DFT results

With DFT-PBEsol, we obtain for β-Ge3N4 in P63/m an elastic constant C33 of 410.1 GPa and an elastic constant C44 of 65.63 GPa.

With DFT-r2SCAN, we obtain for Pb2SeTe in P4/mmm (at 1.5 GPa) an elastic constant C33 of 137.6 GPa, an elastic constant C44 of 15.92 GPa, a Poisson's ratio (Hill average) of 0.266, a longitudinal speed of sound in a polycrystal of 3.338 km/s, a transverse speed of sound in a polycrystal of 1.885 km/s and an elastic Debye temperature of 197.9 K.

With DFT-PBEsol, we obtain for HfAgSn in P-62m an elastic constant C33 of 133.6 GPa, an elastic constant C44 of 61.13 GPa, a Poisson's ratio (Hill average) of 0.368, a longitudinal speed of sound in a polycrystal of 3.808 km/s, a transverse speed of sound in a polycrystal of 1.738 km/s and an elastic Debye temperature of 214.5 K.

With DFT-PBE, we obtain for Ga3As2P in I-4m2 an elastic constant C33 of 107.5 GPa, an elastic constant C44 of 54.97 GPa, a Poisson's ratio (Hill average) of 0.227, a Vickers hardness (empirical estimate) of 6.647 GPa, a longitudinal speed of sound in a polycrystal of 5.120 km/s and a transverse speed of sound in a polycrystal of 3.043 km/s.

With DFT-PBE, we obtain for ScAlN2 in R-3m an elastic constant C33 of 492.6 GPa and an elastic constant C44 of 132.0 GPa.

Calculations on AlN in P-6m2 with optB88-vdW yield an elastic constant C33 of 34.06 GPa and an elastic constant C44 of 31.47 GPa.

Calculations on GeC3 in P-4m2 with GFN1-xTB (tight binding) yield an elastic constant C33 of 583.8 GPa, an elastic constant C44 of 230.4 GPa, a Poisson's ratio (Hill average) of 0.220, a Vickers hardness (empirical estimate) of 30.37 GPa, a longitudinal speed of sound in a polycrystal of 10.34 km/s and a transverse speed of sound in a polycrystal of 6.200 km/s.

With DFT-r2SCAN, we obtain for ZrO2 in P42/nmc an elastic constant C33 of 301.1 GPa, an elastic constant C44 of 27.54 GPa and a Poisson's ratio (Hill average) of 0.334. When it is measured, the Poisson's ratio is 0.31 (tetragonal, TZP ceramic).

With PBE+D3(BJ), we obtain for Nb2S3Se in P3m1 an elastic constant C33 of 61.23 GPa, an elastic constant C44 of 1.79 GPa and a Poisson's ratio (Hill average) of 0.349.

With DFT-PBEsol, we obtain for LaIrGe in I41md (on the lattice of LaAlGe) an elastic constant C33 of 160.1 GPa, an elastic constant C44 of 16.58 GPa, a Poisson's ratio (Hill average) of 0.405, a longitudinal speed of sound in a polycrystal of 3.591 km/s, a transverse speed of sound in a polycrystal of 1.437 km/s and an elastic Debye temperature of 170.8 K.

Calculations on ReSTe in P63mc with vdW-DF yield an elastic constant C33 of 25.08 GPa and an elastic constant C44 of 4.77 GPa.

With DFT-PBEsol, we obtain for MgGeO3 in R32 an elastic constant C33 of 353.3 GPa, an elastic constant C44 of 101.4 GPa, a Poisson's ratio (Hill average) of 0.265, a longitudinal speed of sound in a polycrystal of 8.058 km/s, a transverse speed of sound in a polycrystal of 4.554 km/s and an elastic Debye temperature of 707.3 K. When MgGeO3 (ilmenite structure, R-3) is measured, the longitudinal speed of sound is 7.97 km/s (polycrystal) and the transverse speed of sound is 4.21 km/s (polycrystal).

With DFT-PBE, we obtain for WC-type TaN an elastic constant C33 of 817.0 GPa and an elastic constant C44 of 231.7 GPa.

With rVV10, we obtain for 2H-WSe2 in P63/mmc an elastic constant C33 of 56.17 GPa, an elastic constant C44 of 14.32 GPa and a Poisson's ratio (Hill average) of 0.232. Measurements on WSe2 (2H, P63/mmc) find a C33 of 52.1 GPa (few layers, 300 K, Raman spectroscopy with linear chain analysis) and a C44 of 18.6 GPa (few layers, 300 K, Raman spectroscopy with linear chain analysis).

With DFT-PBE, we obtain for NiCu2Al3 in P-3m1 an elastic constant C33 of 266.9 GPa, an elastic constant C44 of 47.56 GPa, a Drude plasma energy (mean over directions) of 6.560 eV, a Drude plasma energy (in the basal plane) of 6.675 eV, a Drude plasma energy (along c) of 6.322 eV and a resistivity times mean free path, ρλ (mean over directions) of 12.27 10⁻¹⁶ Ω m².

With DFT-PBEsol, we obtain for LaSc2LuO6 in R3 an elastic constant C33 of 182.9 GPa and an elastic constant C44 of 71.18 GPa.

With PW91, we obtain for chalcopyrite MgSiN2 in I-42d an elastic constant C33 of 181.4 GPa, an elastic constant C44 of 160.4 GPa, a Poisson's ratio (Hill average) of 0.264, a longitudinal speed of sound in a polycrystal of 9.800 km/s, a transverse speed of sound in a polycrystal of 5.551 km/s and an elastic Debye temperature of 828.3 K. When MgSiN2 (Pna21) is measured, the Poisson's ratio is 0.246 (powder), the longitudinal speed of sound is 10.33 km/s (polycrystal), the transverse speed of sound is 5.99 km/s (polycrystal) and the Debye temperature is 900 K (polycrystal, from elastic constants).

With rev-vdW-DF2, we obtain for Janus SnSSe in P3m1 an elastic constant C33 of 29.10 GPa and an elastic constant C44 of 10.63 GPa.

Calculations on CdMg2Sb2 in P-3m1 with PW91 yield an elastic constant C33 of 66.76 GPa, an elastic constant C44 of 5.02 GPa, a Poisson's ratio (Hill average) of 0.435, a longitudinal speed of sound in a polycrystal of 3.191 km/s, a transverse speed of sound in a polycrystal of 1.079 km/s and an elastic Debye temperature of 120.7 K.

Calculations on rutile HfO2 with DFT-PBE yield an elastic constant C33 of 466.5 GPa, an elastic constant C44 of 104.2 GPa, a Poisson's ratio (Hill average) of 0.289, a longitudinal speed of sound in a polycrystal of 6.196 km/s, a transverse speed of sound in a polycrystal of 3.373 km/s and an elastic Debye temperature of 480.2 K. In experiments on HfO2 (P21/c), the Debye temperature is 484 K (polycrystal, from elastic constants, from sonic-resonance elastic moduli). In experiments on HfO2 (phase not stated), the Poisson's ratio is 0.2.

With r2SCAN+rVV10, we obtain for Pd5CaSe in P4/mmm an elastic constant C33 of 180.4 GPa, an elastic constant C44 of 44.72 GPa, a Poisson's ratio (Hill average) of 0.352, a longitudinal speed of sound in a polycrystal of 4.466 km/s, a transverse speed of sound in a polycrystal of 2.133 km/s and an elastic Debye temperature of 278.6 K.

Calculations on NbW3Se8 in P-6m2 with GFN1-xTB (tight binding) yield an elastic constant C33 of 89.44 GPa and an elastic constant C44 of 9.94 GPa.

Calculations on WNbS2Se2 in P3m1 with PBE+D3(BJ) yield an elastic constant C33 of 70.16 GPa, an elastic constant C44 of 11.77 GPa and a Poisson's ratio (Hill average) of 0.259.

With DFT-PBE, we obtain for Li2VNbO6 in R-3 (on the lattice of Li2TaNbO6) an elastic constant C33 of 228.3 GPa, an elastic constant C44 of 92.55 GPa, a Poisson's ratio (Hill average) of 0.166, a longitudinal speed of sound in a polycrystal of 7.343 km/s, a transverse speed of sound in a polycrystal of 4.646 km/s and an elastic Debye temperature of 687.3 K.

Calculations on SnSi7 in P-4m2 with DFT-PBE yield an elastic constant C33 of 134.3 GPa, an elastic constant C44 of 63.60 GPa, a Poisson's ratio (Hill average) of 0.223, a Vickers hardness (empirical estimate) of 8.152 GPa, a longitudinal speed of sound in a polycrystal of 7.146 km/s and a transverse speed of sound in a polycrystal of 4.269 km/s.

With DFT-PBE, we obtain for TaWMoN3 in R3 an elastic constant C33 of 724.8 GPa, an elastic constant C44 of 145.4 GPa, a Poisson's ratio (Hill average) of 0.276, a longitudinal speed of sound in a polycrystal of 6.716 km/s, a transverse speed of sound in a polycrystal of 3.738 km/s and an elastic Debye temperature of 566.2 K.

With DFT-PBEsol, we obtain for alpha-AlF3 an elastic constant C33 of 165.7 GPa, an elastic constant C44 of 73.25 GPa, a Poisson's ratio (Hill average) of -0.018, a longitudinal speed of sound in a polycrystal of 6.163 km/s, a transverse speed of sound in a polycrystal of 4.395 km/s and an elastic Debye temperature of 635.7 K.

Calculations on NaLaAsI in P4/mmm with DFT-PBE yield an elastic constant C33 of 62.57 GPa, an elastic constant C44 of 12.70 GPa, a Poisson's ratio (Hill average) of 0.259, a longitudinal speed of sound in a polycrystal of 3.769 km/s, a transverse speed of sound in a polycrystal of 2.151 km/s and an elastic Debye temperature of 225.0 K.

Calculations on BaCaZr2O6 in P4/mmm (on the lattice of BaSrZr2O6) with DFT-PBEsol yield an elastic constant C33 of 317.3 GPa and an elastic constant C44 of 50.99 GPa.

Calculations on NaMgSb in P4/nmm with AM05 yield an elastic constant C33 of 51.17 GPa, an elastic constant C44 of 13.01 GPa, a Poisson's ratio (Hill average) of 0.258, a longitudinal speed of sound in a polycrystal of 3.797 km/s, a transverse speed of sound in a polycrystal of 2.169 km/s and an elastic Debye temperature of 238.0 K.

With revPBE+D3(BJ), we obtain for PbSi3C2Ge2 in P3m1 an elastic constant C33 of 245.0 GPa, an elastic constant C44 of 47.39 GPa, a Poisson's ratio (Hill average) of 0.250, a longitudinal speed of sound in a polycrystal of 5.176 km/s, a transverse speed of sound in a polycrystal of 2.989 km/s and an elastic Debye temperature of 382.3 K.

With WC, we obtain for InBi in P4/nmm an elastic constant C33 of 41.45 GPa and an elastic constant C44 of 28.16 GPa.